First-principles data

monoclinic lithium triniobate (P21/c) | r²SCAN | V/N 11 Å^3/atom; vs experimental value: volume 11.40 Å³/atom (diffraction)
cubic SmIr3B (Pm-3m), +1.5% biaxial strain in the (001) plane | r²SCAN | V/N 16 Å^3/atom
trigonal GeSi4C5 (P3m1) | SCAN | V/N 11 Å^3/atom
trigonal Ga2B2N3As (P3m1) | r2SCAN+rVV10 | V/N 13 Å^3/atom
tetragonal TaRh (P4/nmm) | GGA-PBEsol | V/N 16 Å^3/atom
hexagonal RbVBr3 (P63/mmc) | PET-OMat-S (machine-learned potential) | V/N 32 Å^3/atom; vs experimental value: volume 29.85 Å³/atom (diffraction)
rhombohedral Mg2Cd3Se3Te2 (R3m), -3% biaxial strain in the (10-10) plane | GGA-PBEsol | V/N 29 Å^3/atom
TiC (P-6m2) | HSE | V/N 11 Å^3/atom; vs experimental value: TiC (Fm-3m): volume 10.13 Å³/atom (diffraction)
tetragonal PtCo3Al4 (P4/mmm), -0.75% uniaxial strain along [110] | GGA-PBEsol | V/N 12 Å^3/atom
tetragonal HfPt2 (I4/mmm) | GGA-PBEsol | V/N 17 Å^3/atom
Zr5Al2Ge3 (R-3m) | r²SCAN | V/N 21 Å^3/atom
Mg2Pt2ZnIn (P-4m2) | r2SCAN+D3(BJ)-ATM | V/N 20 Å^3/atom